{"formula": "Co₂ZrSi₂", "sg": "I4/mmm, #139", "xc": "MACE-MPA-0 (machine-learned potential)", "volume [Å³/atom]": 13.6}
{"formula": "In₄SbAs₃", "sg": "P-43m, #215", "xc": "BLYP", "volume [Å³/atom]": 33.4}
{"formula": "Sn₃GeO₈", "sg": "C2/m, #12", "xc": "DFT (PBEsol)", "volume [Å³/atom]": 11.5}
{"formula": "tetragonal tungsten trioxide", "sg": "P4/ncc, #130", "case": "+1.2% (001) biaxial strain", "xc": "DFT (PBEsol)", "volume [Å³/atom]": 13.8, "lab value": "unstrained WO3 (P4/ncc): volume = 13.74 Å³/atom (diffraction)"}
{"formula": "NbW3S8", "sg": "Imm2", "xc": "r2SCAN+D3(BJ)", "volume [Å³/atom]": 18.2}
{"formula": "K₆MnO₄", "sg": "P6₃mc, #186", "xc": "DFT (PBEsol)", "volume [Å³/atom]": 18.5}
{"formula": "ZrPtGe", "sg": "F-43m, #216", "case": "at 6 gigapascals", "xc": "DFT (PBE)", "volume [Å³/atom]": 19.3, "lab value": "ZrPtGe (Pnma) at ambient pressure: volume = 16.91 Å³/atom (295 K, diffraction)"}
{"formula": "HInO₂", "sg": "Pmn2₁, #31", "case": "+1.5% strain applied along the [001] axis", "xc": "PET-OMat-S (machine-learned potential)", "volume [Å³/atom]": 10.5, "lab value": "unstrained HInO2 (Pmn21): volume = 9.80 Å³/atom (diffraction)"}
{"formula": "AlB₇N₈", "sg": "Cm, #8", "xc": "GFN1-xTB (tight binding)", "volume [Å³/atom]": 6.5}
{"formula": "Na₂NBr", "sg": "P-6m2, #187", "xc": "PET-MAD-S 1.6 (machine-learned potential)", "volume [Å³/atom]": 21.2}
{"formula": "CdMg₃S₂Se₂", "sg": "P3m1, #156", "xc": "PET-OMAD-S (machine-learned potential)", "volume [Å³/atom]": 24.8}
{"formula": "cubic germanium selenide", "xc": "DFT (PBE)", "volume [Å³/atom]": 22.9, "lab value": "GeSe (Pnma): volume = 22.91 Å³/atom (diffraction)"}
{"formula": "molybdenum phosphide", "sg": "P6₃/mmc, #194", "case": "+3% (0001) biaxial strain", "xc": "r2SCAN meta-GGA", "volume [Å³/atom]": 15.0, "lab value": "unstrained MoP (P-6m2): volume = 14.35 Å³/atom (diffraction)"}
{"formula": "CsSnClI₂", "sg": "P4/mmm, #123", "xc": "DFT (PBEsol)", "volume [Å³/atom]": 42.0}
{"formula": "MnSbO₃", "sg": "R3m, #160", "case": "-3% (0001) biaxial strain", "xc": "DFT (PBEsol)", "volume [Å³/atom]": 12.0}
{"formula": "Sb₄PO₄I", "sg": "C2/m, #12", "xc": "MACE-MPA-0 (machine-learned potential)", "volume [Å³/atom]": 20.6}
{"formula": "GaAlNP", "sg": "P-6m2, #187", "xc": "DFT (PBE)", "volume [Å³/atom]": 15.9}
{"formula": "AgCuSn", "sg": "I4/mmm", "case": "+2.4% uniaxial strain along [110]", "xc": "PET-OMAD-S (machine-learned potential)", "volume [Å³/atom]": 17.9}
{"formula": "Hf2Ge", "sg": "I4/mcm", "case": "+3% biaxial strain in the (100) plane", "xc": "PET-MAD-S 1.6 (machine-learned potential)", "volume [Å³/atom]": 19.9}
{"formula": "InGa₃Al₄N₈", "sg": "Cm, #8", "case": "+0.5% strain applied along the [001] axis", "xc": "DFT (PBEsol)", "volume [Å³/atom]": 11.4}
{"formula": "MnCoPtPd", "sg": "Pmmm, #47", "xc": "DFT (PBEsol)", "volume [Å³/atom]": 13.2}
{"formula": "Sc₂GaN₃", "sg": "P-3m1, #164", "xc": "SCAN", "volume [Å³/atom]": 10.7}
{"formula": "CoNi₂Ti₂As₄", "sg": "Cmce, #64", "xc": "DFT (PBE)", "volume [Å³/atom]": 14.5}
{"formula": "Cs₂CuV₃F₁₂", "sg": "C2/m, #12", "xc": "PBE+U", "volume [Å³/atom]": 17.0}